As measured, InOF (Fddd) has a = 7.039, b = 8.356, c = 10.186 Å (diffraction, on the paper's own axes) and a density of 6.6 g/cm³. InOF in Fddd, No. 70 was studied in DFT (PBE), where its lattice constant a equals 7.141 Å, its lattice constant b equals 8.475 Å, its lattice constant c equals 10.32 Å, its density equals 6.372 g/cm³, its mean distance to the nearest neighbour equals 2.162 Å and its shortest distance from F to its first shell of neighbours equals 2.155 Å.
CoNiSi4 in R-3m (+2% biaxial strain in the (0001) plane) was studied in DFT (r2SCAN), where its lattice constant a equals 3.843 Å, its lattice constant c equals 18.29 Å, its density equals 4.899 g/cm³, its mean distance to the nearest neighbour equals 2.302 Å, its shortest distance from Ni to its first shell of neighbours equals 2.342 Å and its longest distance from Ni to its first shell of neighbours equals 2.351 Å.
Within DFT (r2SCAN), TaVO5 in Cmmm, No. 65 (under 6 GPa) is found to have a lattice constant a of 7.242 Å, a lattice constant b of 8.890 Å, a lattice constant c of 7.136 Å, a density of 4.509 g/cm³, a mean distance to the nearest neighbour of 1.804 Å and a shortest distance from O to its first shell of neighbours of 1.745 Å.
As measured, unstrained WS2 (3R, R3m) has a = 3.158, c = 18.49 Å and a density of 7.73 g/cm³. Within PBE+D3(BJ), 3R-WS2 in R3m, No. 160 (-2.25% equibiaxial strain in (0001)) is found to have a lattice constant a of 3.086 Å, a lattice constant c of 18.31 Å, a density of 8.178 g/cm³, a mean distance to the nearest neighbour of 2.394 Å, a shortest distance from W to its first shell of neighbours of 2.394 Å and a longest distance from W to its first shell of neighbours of 2.394 Å.
Experiment gives WN (P-6m2) a = 2.89, c = 2.83 Å (diffraction) and a density of 15940 kg/m³, or 15.94 g/cm³ (hexagonal). Within DFT (PBEsol), hexagonal WN in P-6m2, No. 187 is found to have a lattice constant a of 2.843 Å, a lattice constant c of 2.886 Å, a density of 16.27 g/cm³, a mean distance to the nearest neighbour of 2.185 Å, a shortest distance from W to its first shell of neighbours of 2.185 Å and a longest distance from W to its first shell of neighbours of 2.185 Å.
Sn3SeTe2 in C2/m, No. 12 was studied in DFT (r2SCAN), where its lattice constant a equals 7.655 Å, its lattice constant b equals 13.29 Å, its lattice constant c equals 7.656 Å, its density equals 6.246 g/cm³, its mean distance to the nearest neighbour equals 3.074 Å and its β of the conventional cell equals 109.6 °.
VPtNi in C2/c, No. 15 (+2.4% equibiaxial strain in (001)) was studied in DFT (PBEsol), where its lattice constant a equals 4.617 Å, its lattice constant b equals 8.069 Å, its lattice constant c equals 4.505 Å, its density equals 12.91 g/cm³, its mean distance to the nearest neighbour equals 2.587 Å and its shortest distance from Pt to its first shell of neighbours equals 2.585 Å.
Within DFT (PBE), InAlAsSb in Pmm2 (+3% biaxial strain in the (100) plane) is found to have a lattice constant a of 4.283 Å, a lattice constant b of 4.508 Å, a lattice constant c of 12.69 Å, a density of 4.590 g/cm³, a mean distance to the nearest neighbour of 2.672 Å and a shortest distance from As to its first shell of neighbours of 2.549 Å.